Q: What does BLYP give for tetragonal AuCa2Mg in P4/mmm, no. 123?
A: The electronic density of states near the Fermi level (within about 0.2 eV) is 0.847 states/eV per atom, the mean Fermi speed is 4.625 10⁵ m/s, the Hill-averaged shear modulus GH is 18.01 GPa, the E_Hill is 46.28 GPa, the c11 is 60.90 GPa and the c12 is 14.56 GPa.

Task: estimate the GGA-PBEsol result for cubic O3PbSi in Pm-3m, no. 221 (-3% (001) biaxial strain).
Answer: volume per atom 10 Å³/atom
Experiment gives unstrained O3PbSi (P2/c) a volume of 14.79 Å³/atom (diffraction).

Task: estimate the r²SCAN result for SrCa2SSe2 in Immm.
Answer: longest S–neighbour distance in the first coordination sphere 2.987 Å

Q: What does optPBE-vdW give for tetragonal Ag2Mg3Rh in P4/mmm, no. 123?
A: The electronic density of states near the Fermi level (within about 0.2 eV) is 0.306 states/eV per atom.

Q: What does r²SCAN give for monoclinic SSe3TeZn5 in Cm, no. 8?
A: The static dielectric constant ε0 is 10.

Task: estimate the r²SCAN result for D019 GaTi3 in P63/mmc, no. 194 (remark: without LO-TO splitting).
Answer: highest phonon wavenumber at q = 0 (without LO–TO splitting) 297 cm^-1

Q: What does PET-OMAD-S (machine-learned potential) give for orthorhombic Ge3IrSr in Fmm2, no. 42?
A: The maximum phonon frequency at Γ (simulation cell) is 259.8 cm^-1.

Q: What does SOGGA give for tetragonal ordered Sn0.5Ge0.25Si0.25 in P-4m2, no. 115 (at 8 GPa)?
A: The volume per atom is 25 Å³/atom.

Q: What does rVV10 give for hexagonal SSeW in P-6m2, no. 187 (periodic 2/2 multilayer) (remark: doubtful: two programs disagree under rVV10)?
A: The κL,c(300 K) is 1.979 W/(m K).

Task: estimate the GFN1-xTB (tight binding) result for rhombohedral Pb4Se2SnTe3 in R3m, no. 160 (-3% (0001) biaxial strain).
Answer: softest optical mode frequency at q = 0 (negative if unstable) 29.85 cm^-1

Task: estimate the MACE-MPA-0 (machine-learned potential) result for tetragonal Al5MgPt in P4/mmm, no. 123.
Answer: E_form -0.4 eV per atom

Q: What does r²SCAN give for monoclinic AlGaIn3N5 in Cm, no. 8?
A: The average nearest-neighbor distance at the 4-coordinate N site is 2.069 Å.

Task: estimate the DD-r2SCANH result for cubic GeO8Sr6 in Fm-3m, no. 225.
Answer: calculated electronic band gap 4.2 eV

Task: estimate the vdW-DF-cx result for orthorhombic CaO4Y2 in Cmcm, no. 63.
Answer: volume per atom 14 Å³/atom

Task: estimate the GGA-PBEsol result for Ta5Pd in P4/mmm.
Answer: ρλ perpendicular to the c-axis 7.056 10⁻¹⁶ Ω m², out-of-plane (c-axis) ρλ product 14.25 10⁻¹⁶ Ω m², polycrystalline Poisson's ratio ν (Hill average) 0.371, isotropic aggregate VP 4.246 km s⁻¹, S-wave velocity of the polycrystalline material 1.920 km s⁻¹ and Debye temperature (elastic) 249.9 K

Q: What does vdW-DF2 give for zircon-type O4ScV (remark: without LO-TO splitting)?
A: The highest phonon wavenumber at q = 0 (without LO–TO splitting) is 871 cm^-1.
As measured, O4ScV (I41/amd) has a highest zone-centre phonon of 914.2 cm⁻¹ (powder, Raman).

Q: What does HSE03 give for orthorhombic Au2HgScSi2 in Amm2, no. 38?
A: The volume per atom is 18 Å³/atom.

Q: What does GGA-PBEsol give for Cu2Pt in Cmcm?
A: The intrinsic resistivity at 300 K is 4 μΩ cm.

Q: What does OFR2 give for orthorhombic ordered Si0.375Ge0.625 in Pmm2, no. 25?
A: The volume per atom is 22 Å³/atom.

Task: estimate the LDA result for hexagonal Au2Ni3Y in P6/mmm, no. 191.
Answer: volume per atom 15 Å³/atom

Q: What does HISS give for MoSi2-type Ti2Zn in I4/mmm, no. 139?
A: The electronic density of states near the Fermi level (within about 0.2 eV) is 0.451 states/eV per atom and the mean Fermi speed is 4.715 10⁵ m/s.

Q: What does HSE give for cubic PdSiTe in F-43m, no. 216 (remark: without LO-TO splitting)?
A: The highest phonon wavenumber at q = 0 (without LO–TO splitting) is 143 cm^-1.

Task: estimate the r2SCAN+D4 result for rhombohedral ordered AlSb0.625As0.375 in R3, no. 146.
Answer: hole eff. mass (directional harmonic avg.) 0.124 m_e and enthalpy of mixing ΔH_mix from the Pa-3 end members AlAs and AlSb 30.94 meV atom⁻¹

Task: estimate the PBEsol+D3(BJ) result for SrGa2S2Se2 in Cccm (remark: doubtful: it includes the strain energy of another functional's geometry).
Answer: E_form -1.1 eV per atom